1. PtMn₂Ge (space group P4/mmm, no. 123): AM05 electronic DOS in a window of about ±0.2 eV centered on the Fermi energy 0.756 states/eV per atom, ⟨v_F⟩ 2.642 10⁵ m/s, near-E_F spin polarization -3.69 %, max. atomic spin moment m_s 2.529 Bohr magnetons
2. NiFeHfSi₂ (space group I-4m2, no. 119), [001] axis strained uniaxially by -2.4%: N12-SX electronic DOS in a window of about ±0.2 eV centered on the Fermi energy 0.255 states/eV per atom
3. Co2FeSi (space group Fm-3m), +0.75% biaxial strain in the (001) plane: HSE06 electronic DOS in a window of about ±0.2 eV centered on the Fermi energy 0.116 states/eV per atom, near-E_F spin polarization 100 %, max. atomic spin moment m_s 3.316 Bohr magnetons, strain energy per atom 1.441 meV atom⁻¹, mean in-plane normal stress in the tension-positive convention 2.719 GPa; vs measured: unstrained Co2FeSi (L2_1 full Heusler, Fm-3m): ordered moment 2.6 μB (for Fe, 300 K, XMCD at L2)
4. AlCuPd₂ (space group Cmmm, no. 65): r²SCAN-L electronic DOS in a window of about ±0.2 eV centered on the Fermi energy 0.288 states/eV per atom, ⟨v_F⟩ 7.557 10⁵ m/s
5. Sc2SeP (space group R-3m): r2SCAN electronic DOS in a window of about ±0.2 eV centered on the Fermi energy 0.389 states/eV per atom, ⟨v_F⟩ 5.560 10⁵ m/s
6. Ru₂LaGeP (space group I4mm, no. 107), +1% biaxial strain parallel to (001): BLYP electronic DOS in a window of about ±0.2 eV centered on the Fermi energy 0.439 states/eV per atom
7. IrTi₃ (space group Cmcm, no. 63): HSE06 electronic DOS in a window of about ±0.2 eV centered on the Fermi energy 0.362 states/eV per atom
8. Ru₂WNbTa₂ (space group Cmmm, no. 65), at p = 10 GPa: HSE06 electronic DOS in a window of about ±0.2 eV centered on the Fermi energy 0.363 states/eV per atom
9. CuSn2 (space group Pnnm): PBEsol electronic DOS in a window of about ±0.2 eV centered on the Fermi energy 0.379 states/eV per atom
10. PtLa₂Ba (space group R3m, no. 160), with the lattice vectors of BaLa₂Co: BEEF-vdW electronic DOS in a window of about ±0.2 eV centered on the Fermi energy 1.413 states/eV per atom, ⟨v_F⟩ 1.922 10⁵ m/s
11. AuRh (space group P-6m2), on the lattice of IrRh: HISS electronic DOS in a window of about ±0.2 eV centered on the Fermi energy 0.414 states/eV per atom, near-E_F spin polarization -55.77 %, max. atomic spin moment m_s 1.311 Bohr magnetons
12. PdPtTa₂ (space group Amm2, no. 38): PBEsol electronic DOS in a window of about ±0.2 eV centered on the Fermi energy 1.012 states/eV per atom, ⟨v_F⟩ 3.354 10⁵ m/s, ħω_p (directional average) 4.914 eV, mean ρ_0 × λ over crystal directions 8.090 10⁻¹⁶ Ω m²
13. rock-salt mercuric oxide (space group Fm-3m, no. 225): rev-vdW-DF2 electronic DOS in a window of about ±0.2 eV centered on the Fermi energy 0.405 states/eV per atom, ⟨v_F⟩ 3.033 10⁵ m/s
14. FeCoNi2 (space group P4/mmm): OFR2 electronic DOS in a window of about ±0.2 eV centered on the Fermi energy 0.545 states/eV per atom, ⟨v_F⟩ 4.053 10⁵ m/s, near-E_F spin polarization -44.55 %, max. atomic spin moment m_s 2.789 Bohr magnetons
15. ReTaSi (space group P-62m, no. 189): BEEF-vdW electronic DOS in a window of about ±0.2 eV centered on the Fermi energy 0.674 states/eV per atom
16. Ti2MnB6 (space group R-3m): r2SCAN electronic DOS in a window of about ±0.2 eV centered on the Fermi energy 0.353 states/eV per atom, near-E_F spin polarization 68.62 %, max. atomic spin moment m_s 3.019 Bohr magnetons
17. Fe3Al (space group Fm-3m): r²SCAN+SOC electronic DOS in a window of about ±0.2 eV centered on the Fermi energy 0.931 states/eV per atom, max. atomic spin moment m_s 2.627 Bohr magnetons, maximum absolute local orbital moment 0.075 Bohr magnetons; vs measured: ordered moment 2.14 μB (for Fe, Fe I site)
18. Cu3Ge (space group Pm-3m): optB88-vdW electronic DOS in a window of about ±0.2 eV centered on the Fermi energy 0.329 states/eV per atom, ⟨v_F⟩ 9.753 10⁵ m/s
19. SbGaSe₂Te (space group Cm, no. 8): LDA electronic DOS in a window of about ±0.2 eV centered on the Fermi energy 0.074 states/eV per atom
20. Ni₃PtSr₂ (space group R-3m, no. 166), with the lattice vectors of Sr₂PtPd₃: r2SCAN electronic DOS in a window of about ±0.2 eV centered on the Fermi energy 0.919 states/eV per atom
21. Sb₃Se₂ (space group I4/mmm, no. 139): LDA electronic DOS in a window of about ±0.2 eV centered on the Fermi energy 0.590 states/eV per atom
22. GaAuCaSr (space group R3m, no. 160): HSE06 electronic DOS in a window of about ±0.2 eV centered on the Fermi energy 0.578 states/eV per atom, ⟨v_F⟩ 5.177 10⁵ m/s
23. Al₄InN₃As₂ (space group R3m, no. 160): r2SCAN electronic DOS in a window of about ±0.2 eV centered on the Fermi energy 0.093 states/eV per atom
24. Pt2Pd2Zn (space group Immm): r²SCAN+D3(BJ) electronic DOS in a window of about ±0.2 eV centered on the Fermi energy 0.933 states/eV per atom